First-principles data

At the HSE06@PBE level, an AlSb(110) slab [No. 216] (10.9 Å film) shows an ionization potential (IP) of 5.16 eV. Experimentally, the (110) surface of AlSb (F-43m) has an ionisation energy of 5.22 eV (single crystal, (110) face, 2e+17 carriers per cm³, 300 K, p-type, photoemission threshold).
At the DFT-PBEsol level, the (11-20) surface of CoAl [R-3m] (8.0 Å film) shows a net spin moment of 0.34 μB per atom.
At the HSE06@PBE level, a sheet of ZnSiCl6 shows a calculated bandgap of 5.28 eV.
At the DFT-PBE level, the (001) surface of B20 MnSi [P213] (8.9 Å film) shows an E_vac − EF of 4.25 eV.
According to DFT-PBE, AgCuS [No. 62] has a calculated max. energy gap near EF of 0.549 eV and a calculated E_gap (HOMO-LUMO) of 0.549 eV. In the lab, AgCuS (room-temperature orthorhombic (beta), Cmc21) shows a band gap of 0.9 eV (optical diffuse reflectance).
According to DFT-PBEsol, ordered MnS0.5Se0.5 [No. 156] (remark: not the ground state) has a unit cell dimension a of 4.031 Å, a c-axis length of 6.533 Å, a mass density of 3.990 g/cm³, an average distance from each atom to its closest neighbor of 2.429 Å and a shortest interatomic distance of 2.395 Å.
At the PET-OMat-S+D3(BJ) (machine-learned potential) level, a neutral missing Zn atom (v(Zn)) (site 1 of 3) in ordered Cd0.25Zn0.75S [No. 156] (32-atom cell, from the pure elements) shows a ΔEf of 3.81 eV.
At the HSE03 level, an ordered ZnS0.4Se0.4Te0.2(100) slab [No. 44] (8.0 Å film) shows an electron affinity (EA) of 3.32 eV.
According to PET-OMat-S (machine-learned potential), ordered GeTe0.5Se0.5 [No. 160] has an atomic volume of 26.1 Å³ per atom.
According to DFT (LDA), YSc6N7 [R-3m] has a mean density of states in a window of roughly ±0.4 eV centred on EF of 0.046 states/eV per atom.
At the DFT-PBE level, a HfNbN2(11-20) slab [No. 164] (4.5 Å film) shows a mean density of states in a window of roughly ±0.2 eV centred on EF of 0.695 states/eV per atom.
According to rVV10, a neutral Se vacancy in WMoSe2Te2 [P-6m2] (24-atom cell, from the pure elements) has a ΔEf of 3.42 eV.
According to DFT (LDA), a Bi substitutional on W (Bi(W)) in a sheet of WSe2 (1 in 12) has a unit cell dimension a of 3.334 Å, a thickness t measured between outermost atomic centres of 3.344 Å, an average distance from the impurity site to the 6 nearest atoms of 2.776 Å and a relative change in area per atom of 4.969 %.
At the DFT (r2SCAN) level, a Pt2Mo-type VNi2(001) slab [No. 71] (3.8 Å film) (remark: doubtful: it includes the strain energy of another functional's geometry) shows a surface energy γ of 3.00 J m⁻².
At the DFT-PBEsol level, the (010) surface of AuCuSn2 [Pnnm] (3.6 Å film) shows an average distance from each atom to its closest neighbor of 2.626 Å, a vertical distance between the film's topmost and bottommost nuclei of 1.787 Å and a shortest interatomic distance of 2.623 Å.
According to DFT-PBEsol, ordered BaHf0.75Zr0.25S3 [No. 2] has a directionally averaged hole effective mass (harmonic mean) of 0.337 m₀ and a ΔE_mix vs. Pnma BaZrS3 and Pnma BaHfS3 of -0.062 meV atom⁻¹.
At the DFT-PBE level, an Au substitutional on Ag (Au(Ag)) (site 6 of 10) in Ag5Hg [No. 156] (10% Au) shows a mean density of states in a window of roughly ±0.4 eV centred on EF of 0.273 states/eV per atom.
At the DFT-PBE level, HfGeO4 [No. 65] shows a unit cell dimension a of 6.549 Å, a unit-cell edge length b of 6.692 Å and a c-axis length of 3.070 Å.
At the DFT (r2SCAN) level, Si2CGe [No. 160] (remark: doubtful) shows a mean density of states in a window of roughly ±0.4 eV centred on EF of 0.238 states/eV per atom.
At the DFT-PBEsol level, a neutral P vacancy (site 2 of 4) in In3Al2P4As [Cm] (30-atom cell, from the pure elements) shows a ΔEf of 2.73 eV.
At the PET-OMat-S (machine-learned potential) level, CsInTe3 [No. 14] shows an E_f of -0.59 eV per atom.
At the optB88-vdW level, V2W3 [No. 12] (remark: doubtful: it includes the strain energy of another functional's geometry) shows an E_f of -0.07 eV per atom.
According to HSE03, a two-dimensional crystal of PbGeBr2I2 [No. 10] (2 layers) has an electron affinity (EA) of 4.14 eV.
At the SevenNet-l3i5+D3(BJ) (machine-learned potential) level, HgAs2O6 [No. 162] shows an E_f of -1.09 eV per atom.